DFT results

Q: What does HSE12s give for In4GaAs3Sb2 (R3m, #160) (pressurized to 3 GPa)?
A: The average volume per atom is 28 A^3/atom.

When unstrained Cu2ZnSnSe4 (I-42m) is measured, the volume is 22.93 Å³/atom (diffraction).
Q: What does PET-OMAD-S (machine-learned potential) give for stannite copper zinc tin selenide (uniaxial [110] strain of -2.4%)?
A: The average volume per atom is 22 A^3/atom.

Q: What does DFT (LDA) give for Mg3TiRh4 (P4/mmm)?
A: The average volume per atom is 14 A^3/atom.

Task: estimate the DFT (r2SCAN) result for Ba2CaPbTe4 (P2/m, #10).
Answer: average volume per atom 39 A^3/atom

Experiment gives unstrained Mn2As (P4/nmm) a volume of 14.86 Å³/atom (diffraction).
Q: What does DFT (r2SCAN) give for Mn2As (P4/nmm) (+2% uniaxial strain along [100])?
A: The average volume per atom is 16 A^3/atom.

Q: What does r²SCAN+rVV10 give for spinel nickel orthogermanate (pressurized to 16 GPa)?
A: The average volume per atom is 9 A^3/atom.

Task: estimate the DFT-PBEsol result for GaAl2N3 (P-3m1) (at 8 GPa).
Answer: average volume per atom 8 A^3/atom

In experiments on Ag3RbS2 (C2/m) at ambient pressure, the volume is 23.08 Å³/atom (diffraction).
Q: What does DFT (r2SCAN) give for Ag3RbS2 (P-4m2) (at 0.5 GPa)?
A: The average volume per atom is 23 A^3/atom.

Task: estimate the DFT-PBEsol result for Lu2CrO6 (I-42m, #121).
Answer: average volume per atom 13 A^3/atom

Task: estimate the hybrid DFT (HSE06) result for CaIn2Se4 (Fd-3m, #227).
Answer: average volume per atom 29 A^3/atom

Task: estimate the DFT (r2SCAN) result for Ba2PdCu (R3m, #160).
Answer: average volume per atom 37 A^3/atom

Q: What does hybrid DFT (HSE06) give for TaRh2 (P21/m)?
A: The average volume per atom is 15 A^3/atom.